Task: estimate the hybrid DFT (HSE06) result for Bi2SnTe4 in R-3m (remark: without spin-orbit coupling).
Answer: calculated energy gap 0.80 eV

Q: What does DFT (r2SCAN) give for ScCuZnAsP in P3m1, #156?
A: The rigidity modulus is 53 GPa and the Young modulus is 134 GPa.

Q: What does DFT (r2SCAN) give for AgAlGe2As4 in I-4, #82?
A: The electronic part of the relative permittivity at the r²SCAN level is 16.66.

Q: What does r2SCAN+rVV10 give for TaC in P6_3/mmc, #194?
A: The incompressibility is 336 GPa.
In experiments on TaC (Fm-3m), the bulk modulus is 344 GPa (room-temperature experiment of Brown et al. 1966).

Task: estimate the r2SCAN with independent particles and r2SCAN0's gap, where absorption reaches 1 per μm result for pyrite-type SiO2 in Pa-3 (gap: own, wavelength: 193, thickness: 500).
Answer: threshold energy hν for an absorption coefficient of 1 per micron 8.28 eV

Task: estimate the DFT (r2SCAN) result for AlSBr in P2_13, #198.
Answer: volume per atom 28.0 A^3/atom

Task: estimate the r2SCAN, from the Fermi surface result for Ca2AsS in R-3m, #166.
Answer: mean plasma energy ħω_p 3.18 eV

Task: estimate the r2SCAN+rVV10 result for Ba2C3 in C2/m, #12.
Answer: volume per atom 20.3 A^3/atom

Task: estimate the r2SCAN+rVV10 result for Mg2Sn2AsP3 in C2.
Answer: total magnetic moment per atom 0.00 μ_B/atom

Task: estimate the r2SCAN, from the optical spectrum result for Y2HfN3 in Immm, #71.
Answer: ħω_p (Drude) 5.30 eV

Task: estimate the HSEsol result for BaY2S4 in Pnma.
Answer: calculated E_g (direct) 2.50 eV, calculated fundamental gap including spin–orbit effects 2.49 eV, density 4.22 g/cm^3 and E_compound − E_competing phases -68 meV atom⁻¹
When BaY2S4 (Pnma) is measured, the density is 4.03 g/cm³ (CaFe2O4 type, X-ray density).

Task: estimate the DFT (r2SCAN) result for Bi2In2Ga3SnO11 in P3m1, #156.
Answer: reflectance difference between polarizations at 633 nm 8 points, mean interband contribution to Im ε between 800 and 2500 nm 1.7, spectrally averaged (700–1350 nm) volume-normalised absorption of a small nanosphere in water 22.4 μm² per μm³ and spectrally averaged (400–700 nm) volume-normalised absorption of a small nanosphere in water 14.4 μm² per μm³

Q: What does DFT (r2SCAN) give for Al2Si2O7 in Fdd2, #43?
A: The density is 3.25 g/cm^3, the E_compound − E_competing phases is 48 meV atom⁻¹ and the atomization energy per atom is 6.42 eV per atom.
As measured, Al2Si2O7 (metakaolinite) has a density of 2.6 g/cm³ (298 K).

Task: estimate the DFT (r2SCAN) result for Y2NiIr in Fm-3m.
Answer: volume per atom 19.6 A^3/atom

Q: What does hybrid DFT (HSE06) give for Zn3FeSe4 in Pmm2, #25 (carriers: holes) (remark: without spin-orbit coupling)?
A: The smallest principal hole effective mass (HSE06) is 0.36 m_e, the HSE06 hole effective mass along the heaviest direction is 1.74 m_e, the assured m*_DOS,h (HSE06) is 0.91 m_e, the hole Fermi surface complexity factor (HSE06) is 1.4, the assured hole complexity factor calculated with the HSE06 hybrid functional is 1.4 and the minimum vertical separation between the two highest valence bands near the VBM (HSE06) is 0.22 eV.

Task: estimate the r2SCAN+rVV10 result for SrAl2Te4 in I422, #97.
Answer: rigidity modulus 18 GPa and Young modulus 45 GPa

Q: What does r2SCAN+U+rVV10 give for Ni2GeO4 in Fd-3m, #227 (temperature: 300) (remark: without scattering by spins)?
A: The lattice thermal conductivity along the most conductive direction at room temperature (BTE, r2SCAN+U) is 38.58 W m-1 K-1, the average lattice thermal conductivity of the isotopically pure crystal at room temperature (BTE, r2SCAN+U) is 40.03 W m-1 K-1, the BTE-calculated LTC along the a axis at room temperature using r2SCAN+U is 38.58 W m-1 K-1, the lattice contribution to the thermal conductivity along b at room temperature (Peierls–Boltzmann equation, r2SCAN with a Hubbard U correction) is 38.58 W m-1 K-1 and the κ_L along c at room temperature (r2SCAN+U, phonon BTE) is 38.58 W m-1 K-1.

Task: estimate the hybrid DFT (HSE06) result for MgSb2Se2S2 in Pnma, #62.
Answer: calculated E_g (direct) 1.74 eV and calculated fundamental gap including spin–orbit effects 1.68 eV

Task: estimate the DFT (r2SCAN) result for ZnInSbTe in Pca21 (temperature: 300).
Answer: largest eigenvalue of κ_lat (r2SCAN, phonon BTE, T = 300 K) 7.06 W m-1 K-1, r2SCAN-BTE orientationally averaged lattice thermal conductivity at room temperature in the isotopically pure limit 6.72 W m-1 K-1, four-phonon contribution to the total scattering rate of heat-carrying phonons at room temperature (BTE, r2SCAN) 14.2 %, thermal-conductivity-weighted median phonon mean free path at room temperature from r2SCAN BTE calculations 160.9 nm, κ_L along a at room temperature (BTE, r2SCAN) 6.41 W m-1 K-1 and phonon thermal conductivity along b at room temperature from r²SCAN Boltzmann transport calculations 6.46 W m-1 K-1

Q: What does r2SCAN with the coupling to phonons give for HfZrN2 in I4_1/amd, #141?
A: The electronic specific heat coefficient γ calculated with r2SCAN is 5.27 mJ/(mol K²).

Q: What does isotropic Eliashberg theory in PBEsol give for TiNb2C3 in P-3m1, #164?
A: The isotropic Migdal–Eliashberg critical temperature is 5.5 K.

Task: estimate the r2SCAN+rVV10 result for Zn2BeTe3 in Cmc2_1, #36.
Answer: ΔE_f -0.50 eV per atom

Task: estimate the r2SCAN+rVV10 result for BaSnS in P4/nmm, #129.
Answer: density 4.91 g/cm^3, E_compound − E_competing phases 351 meV atom⁻¹, atomization energy per atom 4.20 eV per atom and D(E_F) 0.47 per eV per atom

Task: estimate the DFT (r2SCAN) result for Sc4Zr5 in P-6m2.
Answer: incompressibility 77 GPa